DFT results

formula, symmetry, system, theory, remark, result, observed
dhcp Pd, -, -, HSE12s, -, lowest optical phonon at the zone centre (negative if imaginary) -32.01 cm⁻¹, -
SrAg2GaGe, Imm2, -, DFT-HSE06, -, formation energy -0.32 eV per atom, -
Al2MgO4 spinel, -, -0.8% biaxial strain in the (111) plane, HSE06+BSE, -, refractive index at 589 nm with excitons 1.772, "unstrained Al2MgO4 (Fd-3m): refractive index = 1.712 (powder, at 589 nm, grain immersion in white light)"
ordered Sn0.5Ge0.5S0.5Se0.5, R3m, at 1 GPa, SCAN+rVV10, -, volume 23.3 Å³ per atom, -
HfO8Zn6, Fm-3m, -, DFT-r2SCAN, without LO-TO splitting, highest zone-center phonon 654 cm⁻¹, -
CrH6Mg, R-3, -, DFT-PBEsol, -, magnetic moment 0.26 μB per atom, -
Au5In, P4/mmm, -, DFT-HSE06, -, volume 18.6 Å³ per atom, -
Cr2Rh, Fd-3m, -, DFT-HSE06, -, lowest optical phonon at the zone centre (negative if imaginary) -435.1 cm⁻¹, -